Crystal & Symmetry & System & Functional & Remark & Result & experimental value \\
\hline
Cr$_{3}$WSb$_{8}$ & P422, No. 89 & -3.6% biaxial strain in the (110) plane, other dimensions held & PET-OMat-S (machine-learned potential) & - & lowest optical phonon at the zone centre (negative if imaginary) 59.49 cm⁻¹ & - \\
H$_{4}$ZnO$_{2}$Br$_{2}$ & C2/m, No. 12 & - & HSE & - & computed smallest direct gap 4.663 eV & - \\
delafossite AgAlO$_{2}$ & R$\bar{3}$m, No. 166 & - & r²SCAN & - & formation energy -2.23 eV/atom & - \\
CsLaSe$_{2}$ & P$\bar{3}$m1, No. 164 & - & PET-OMat-S (machine-learned potential) & - & bulk modulus 29 GPa & - \\
Ga2SSeTe & Cm & - & r²SCAN & - & mean electron effective mass 0.22 m_e & - \\
IrPTe & P2$_{1}$3, No. 198 & - & WC & - & mean electron effective mass 0.61 m_e & - \\
ZrTi$_{2}$Pt$_{3}$Si$_{3}$ & P3m1, No. 156 & - & SCAN+rVV10 & - & volume 17.2 Å³/atom & - \\
ordered SnS$_{0.5}$Se$_{0.25}$Te$_{0.25}$ & P4mm, No. 99 & - & SevenNet-0 (machine-learned potential) & without LO-TO splitting & highest zone-center phonon frequency 207 cm-1 & - \\
CaSnCl$_{4}$ & C2/m, No. 12 & - & HSEsol & - & computed band gap 3.73 eV & - \\
Hf$_{4}$NiSi & I422, No. 97 & - & PBEsol+DMFT & - & largest lasting moment of a d shell in the paramagnet 0.066 μB; largest instantaneous moment of a d shell 1.048 μB; mass enhancement of the quasiparticles 1.037 & - \\
Ta3Nb5Pt2 & Amm2 & +3.6% shear strain between [010] and [100] & HSE & - & density of states within about 0.2 eV of the Fermi level 0.828 states/eV per atom; energy relative to the unstrained cell 3.584 meV/atom; shear stress 1.956 GPa & - \\
bcc V & - & - & r²SCAN & - & volume 13.3 Å³/atom & volume 13.94 Å³/atom (diffraction) \\
Sr$_{2}$AgGa & Amm2, No. 38 & - & GGA-PBEsol & - & volume 30.2 Å³/atom & - \\
Si$_{6}$GeC$_{5}$ & P31m, No. 157 & +4.5% shear strain between [1-100] and [0001] & HSE & - & lowest optical phonon at the zone centre (negative if imaginary) 188.1 cm⁻¹ & - \\
Co$_{5}$Pd & P$\bar{3}$m1, No. 164 & at 15 GPa & MVS & - & density of states within about 0.2 eV of the Fermi level 0.954 states/eV per atom; spin polarisation near the Fermi level -72.38 %; largest spin moment on one atom 1.918 μB & - \\
ordered Sn$_{0.25}$Ge$_{0.375}$Si$_{0.375}$ & Amm2, No. 38 & - & HSE & - & formation energy 0.11 eV/atom & - \\
Be4IrIn & F-43m & - & SevenNet-0+D3(BJ) (machine-learned potential) & - & longitudinal speed of sound in a polycrystal 5.929 km/s; transverse speed of sound in a polycrystal 2.799 km/s; elastic Debye temperature 431.5 K & - \\
ordered BeMgSe$_{0.5}$Te$_{1.5}$ & R3m, No. 160 & - & HSE & - & elastic Debye temperature 255.8 K & - \\
Ca3MgSc2Ag6 & I4mm & - & PET-OMAD-S (machine-learned potential) & - & transverse speed of sound in a polycrystal 1.946 km/s; elastic Debye temperature 233.6 K & - \\
ScPS2Se2 & C2 & - & HSE & - & computed smallest direct gap 1.910 eV; hole mass (harmonic mean over directions) 1.165 m_e & - \\
ordered MoSe$_{0.25}$Te$_{1.75}$ & Cm, No. 8 & - & r2SCAN+rVV10 & - & hole mass (harmonic mean over directions) 1.593 m_e & - \\
AuCu$_{6}$Si & P$\bar{6}$m2, No. 187 & - & AM05 & - & formation energy -0.07 eV/atom & - \\
ordered Cs$_{0.75}$Rb$_{0.25}$PbBr$_{3}$ & Pm, No. 6 & - & GGA-PBEsol & - & computed band gap 2.73 eV & - \\
CsAlO$_{2}$ & I4$_{1}$/amd, No. 141 & - & GGA-PBEsol & - & formation energy -2.58 eV/atom & - \\